DFT results

According to r²SCAN, SrCsH₂F (P4/mmm) (under 1 GPa pressure) (remark: without LO-TO splitting) has a highest-frequency Γ mode without LO–TO splitting of 1121 cm-1. According to r²SCAN, Ga₂La₂TeSe₃ (Pm) (remark: without LO-TO splitting) has a highest-frequency Γ mode without LO–TO splitting of 213 cm-1. According to r²SCAN, Al₂GaN₃ (P6₃mc) (remark: without LO-TO splitting) has a highest-frequency Γ mode without LO–TO splitting of 867 cm-1. According to r²SCAN, ZrKCs₂OH₅ (I4mm) ([100] axis strained by +1%, remaining dimensions unchanged) (remark: without LO-TO splitting) has a highest-frequency Γ mode without LO–TO splitting of 1449 cm-1. At the r²SCAN level, FePt2Ni (P4/mmm) (+1% biaxial strain in the (001) plane) (remark: without LO-TO splitting) shows a highest-frequency Γ mode without LO–TO splitting of 228 cm-1. At the r²SCAN level, LiYTe2 (I41/amd) (remark: without LO-TO splitting) shows a highest-frequency Γ mode without LO–TO splitting of 162 cm-1. At the GGA-PBEsol level, TiMg₂O₄ (P3̄m1) (remark: without LO-TO splitting) shows a highest-frequency Γ mode without LO–TO splitting of 757 cm-1. Experimentally, TiMg2O4 (alloy, Fd-3m) has a highest zone-centre phonon of 728 cm⁻¹ (Raman spectroscopy). At the MEAM (force field) level, PtCu3 (Pm-3m) (+1% uniaxial strain along [110]) (remark: without LO-TO splitting) shows a highest-frequency Γ mode without LO–TO splitting of 201 cm-1. At the MACE-MPA-0 (machine-learned potential) level, Al₄Ga₃InP₈ (R3m) (remark: without LO-TO splitting) shows a highest-frequency Γ mode without LO–TO splitting of 446 cm-1. At the PET-OMAD-S (machine-learned potential) level, LaBaN₄ (C2) (remark: without LO-TO splitting) shows a highest-frequency Γ mode without LO–TO splitting of 1503 cm-1. At the BEEF-vdW level, Ba2AgCu (R3m) (remark: without LO-TO splitting) shows a highest-frequency Γ mode without LO–TO splitting of 130 cm-1. At the GGA-PBEsol level, SrZn2GaSi (I4mm) (+2.4% uniaxial strain along [100]) (remark: without LO-TO splitting) shows a highest-frequency Γ mode without LO–TO splitting of 318 cm-1. According to HSE, Nb₂Ag₄TlKS₈ (Pm) (remark: without LO-TO splitting) has a highest-frequency Γ mode without LO–TO splitting of 459 cm-1. At the GGA-PBEsol level, SnGe₂SiO₈ (Cmmm) (remark: without LO-TO splitting) shows a highest-frequency Γ mode without LO–TO splitting of 833 cm-1. At the MACE-MPA-0 (machine-learned potential) level, EuLa2O4I (P4/mmm) (remark: without LO-TO splitting) shows a highest-frequency Γ mode without LO–TO splitting of 463 cm-1. At the r²SCAN level, Be₂FrBO₃F₂ (R32) (+2% biaxial strain in (0001), no Poisson relaxation) (remark: without LO-TO splitting) shows a highest-frequency Γ mode without LO–TO splitting of 1244 cm-1. At the GGA-PBEsol level, Ba3P2 (P-3m1) (remark: without LO-TO splitting) shows a highest-frequency Γ mode without LO–TO splitting of 197 cm-1. According to LDA, TiZr₂Se₃Te₃ (P3m1) (remark: without LO-TO splitting) has a highest-frequency Γ mode without LO–TO splitting of 272 cm-1. According to GGA-PBEsol, scheelite NbLuO₄ (I4₁/a) (remark: without LO-TO splitting) has a highest-frequency Γ mode without LO–TO splitting of 782 cm-1. At the r²SCAN level, Hg₄S₂SeTe (I4̄2m) (remark: without LO-TO splitting) shows a highest-frequency Γ mode without LO–TO splitting of 246 cm-1. According to PET-OMAD-S (machine-learned potential), 2H-Ag (+2.25% shear deformation between [112̄0] and [0001]) (remark: without LO-TO splitting) has a highest-frequency Γ mode without LO–TO splitting of 170 cm-1. According to HISS, Sn₂Se (P6₃/mmc) (remark: without LO-TO splitting) has a highest-frequency Γ mode without LO–TO splitting of 144 cm-1. According to r2SCAN+D4, CuInSiS4 (I-4) (+1% biaxial strain in the (001) plane, other dimensions held) (remark: without LO-TO splitting) has a highest-frequency Γ mode without LO–TO splitting of 520 cm-1. At the PET-OMAD-S (machine-learned potential) level, CdCu₂GeS₂Se₂ (Fmm2) (remark: without LO-TO splitting) shows a highest-frequency Γ mode without LO–TO splitting of 332 cm-1.